Computed values

As measured, ZnSnO3 (R-3) has an optical gap of 3.7 eV (at an unstated temperature, by optical absorption). HSE06 gives ilmenite-type ZnSnO3 in R-3 a calculated band gap of 3.34 eV.
r2SCAN predicts that Na$_2$SiN$_2$ in Ibam, No. 72 has a net magnetic moment μ of 0.00 μB/atom.
r2SCAN predicts that Sm3Si6N11 in P4bm has a crystal density of 5.29 g/cm³ and a decomposition energy ΔE$_d$ (compound minus competing phases) of -51 meV atom⁻¹.
r²SCAN+rVV10 gives the (10-10) surface of LiAgSiF6 in P-31c an ionization potential of 6.20 eV.
r2SCAN gives TlYP2Se6 in P21 a net magnetic moment μ of 0.00 μB/atom.
r²SCAN+rVV10 predicts that CdClF in R-3m, No. 166 has a shear modulus of elasticity of 14 GPa and a Young's modulus (Y) of 36 GPa.
r²SCANh gives NaLaOsH$_6$ in F-43m, No. 216 a volume per atom of 10.9 Å³ per atom.
RPBE gives a (111)-oriented MgPtIn surface in F-43m, No. 216 a RPBE-calculated hydrogen adsorption energy ΔE_H* of -0.23 eV, a RPBE E$_{ad}$(OH) of -0.56 eV and a DFT-RPBE adsorption energy of atomic hydrogen minus that of OH of 0.33 eV.
HSE06 gives AgC$_6$F$_5$ ((pentafluorophenyl)silver(I)) in P-1, No. 2 a calculated minimum direct band gap of 4.11 eV and a calculated SOC-corrected band gap of 4.08 eV.
HSE06 predicts that LaMg$_2$ZnP$_3$ in P6$_3$/mmc, No. 194 has a heat of formation of -0.97 eV atom⁻¹.
r2SCAN predicts that the (331) surface of SrMgCu4 in F-43m has a specific surface energy of 0.90 J/m².
r2SCAN predicts that ordered InAs$_{0.5}$P$_{0.5}$ in P-4m2, No. 115 has an ε$_{elec}$ from r2SCAN of 11.27.
r2SCAN gives interstitial carbon (C$_{i}$) in Al$_3$O$_3$N in R-3m, No. 166 a binding energy E$_b$ of one inserted C atom of -7.13 eV, a lattice volume expansion due to a single carbon interstitial of 10.5 Å3 and a total magnetic moment of the cell with one extra C atom relative to the pristine cell of 0.00 μB.
r²SCAN+U predicts that CuTi$_5$Nb$_{18}$O$_{36}$ in P1, No. 1 has a bulk modulus B$_0$ of 153 GPa.
HSE06 gives Bi$_{16}$TiO$_{19}$(SO$_3$)$_7$ in P1, No. 1 a calculated band gap of 3.61 eV.
r2SCAN gives a (10-11)-oriented WC-type osmium monoboride surface a specific surface energy of 3.42 J/m².
r2SCAN predicts that KGeIO$_6$ in P312, No. 149 has a crystal density of 4.21 g/cm³, a decomposition energy ΔE$_d$ (compound minus competing phases) of -8 meV atom⁻¹ and an E$_{coh}$ per atom of 3.72 eV atom⁻¹.
r2SCAN gives Hf$_4$O in Cmce, No. 64 a crystal density of 13.29 g/cm³, a decomposition energy ΔE$_d$ (compound minus competing phases) of 8 meV atom⁻¹, an E$_{coh}$ per atom of 6.83 eV atom⁻¹ and a DOS at E$_F$ of 0.43 per eV per atom.
r²SCANh gives Ca$_7$MgNb$_{16}$O$_{32}$ in Cm, No. 8 a heat of formation of -2.91 eV atom⁻¹.
revTPSS predicts that Sc$_5$Si$_3$ in P6$_3$/mcm, No. 193 has a volume per atom of 19.3 Å³ per atom.
r2SCAN predicts that CaPtP in Pmc2$_1$, No. 26 has a volume per atom of 19.7 Å³ per atom.
B3LYP predicts that ordered Cd$_{0.9375}$Zn$_{0.0625}$Se in Im-3m, No. 229 has a calculated band gap of 0.39 eV.
RPBE gives the (001) surface of Sr4Zn3Ge in Pmm2 a RPBE-calculated nitrogen adsorption energy ΔE_N* of -0.44 eV.
r2SCAN predicts that the (11-21) surface plane of Pd$_2$Si (dipalladium silicide) in P-62m, No. 189 has a specific surface energy of 1.46 J/m².
r2SCAN gives the (11-2) surface of Pd5B in P21/c a work function Φ of 4.77 eV.
the study of a defect (r²SCAN, against HSE06's band edges) predicts that interstitial cobalt (Co$_{i}$) in β-gallium sesquioxide in C2/m, No. 12 has a ΔE$_f$ of the defect at midgap under optimal growth conditions for its formation of 1.85 eV and a ΔE$_f$ of the interstitial (E$_F$ at mid-gap, μ of the pure element) of 1.85 eV.
r²SCAN for the defects, against the other code's G0W0 band edges predicts that Nd2PtO4 in Cmce has a p-type doping limit above the G0W0 VBM of 0.27 eV and a depth of the n-type pinning level below the G₀W₀ quasiparticle CBM of 0.61 eV.
the study of a defect (r²SCAN+rVV10, against HSE06's band edges) predicts that interstitial hydrogen (H$_{i}$) in TbSeI in Pmmn, No. 59 has a ΔE$_f$ of the defect at midgap under optimal growth conditions for its formation of 1.82 eV.
r²SCAN+rVV10 predicts that LiTi$_3$Te$_6$ in P-3m1, No. 164 has a shear modulus of elasticity of 23 GPa and a Young's modulus (Y) of 56 GPa.
r2SCAN gives a (30-31)-oriented LaPd$_5$ surface in P6/mmm, No. 191 a work function Φ of 4.08 eV.
r2SCAN predicts that a dilute Na solute in Hf$_3$N in R-3c, No. 167 has a solution energy of Na of 2.92 eV, an enthalpy of dissolution per Na atom at saturation of 2.92 eV and a Na impurity relaxation volume Ω$_{rel}$ of 1.4 Å3.
r²SCAN+U predicts that La$_3$Mn$_2$Sb$_3$O$_{14}$ in R-3m, No. 166 has a crystal density of 6.29 g/cm³ and a decomposition energy ΔE$_d$ (compound minus competing phases) of -37 meV atom⁻¹.